crystal	space group	system	functional	remark	result	measured
indium gallium phosphide (InGa2P3)	Pmn21	-	hybrid DFT (HSE06)	-	calculated widest band gap in the vicinity of the Fermi level 2.059 eV; calculated occupied-unoccupied gap 2.059 eV	-
Sc2Bi3SbTe9	P1	neutral Sb-on-Bi antisite (site 3 of 3), 30-atom cell	r2SCANh	-	calculated widest band gap in the vicinity of the Fermi level 1.376 eV; calculated occupied-unoccupied gap 1.376 eV	-
InGa4N5	Imm2	P substituting for N (next to 2 Ga and 2 In), 1 in 15	hybrid DFT (HSE06)	-	calculated widest band gap in the vicinity of the Fermi level 1.490 eV; calculated occupied-unoccupied gap 1.490 eV	InGa4N5 (alloy, P63mc): band gap 2.66 eV (film, 45 nm, band-edge photoluminescence peak)
hafnium selenide (HfSe3)	P21/m	Ni replacing Se (site 1 of 3), 1-in-24 replacement	DD-PBE0	-	calculated widest band gap in the vicinity of the Fermi level 0.546 eV; calculated occupied-unoccupied gap 0.546 eV	undoped HfSe3 (ZrSe3 type, P21/m): optical gap 1.02 eV (diffuse reflectance spectroscopy)
NaCaClBr2	Cmcm	Te replacing Br, 1-in-12 replacement	SCAN0	doubtful	calculated widest band gap in the vicinity of the Fermi level 3.055 eV	-
Ga5Al2As5Sb2	Cm	-	HSEsol	-	calculated widest band gap in the vicinity of the Fermi level 0.291 eV; calculated occupied-unoccupied gap 0.291 eV	-
cesium sodium vanadium fluoride (Cs2NaVF6)	R-3m	neutral vacancy on the F sublattice (site 1 of 2), supercell size: 40 atoms	hybrid DFT (HSE06)	doubtful	calculated widest band gap in the vicinity of the Fermi level 2.550 eV	-
β-UNiO4	-	neutral vacancy on the U sublattice, supercell size: 24 atoms	CAM-B3LYP	doubtful: the moment doesn't fit the electron count, so bands are partly filled on this k-mesh	calculated widest band gap in the vicinity of the Fermi level 0.335 eV; calculated occupied-unoccupied gap 0.000 eV; cell spin magnetic moment 4.5 μ_B; maximum local spin moment 1.226 μ_B	-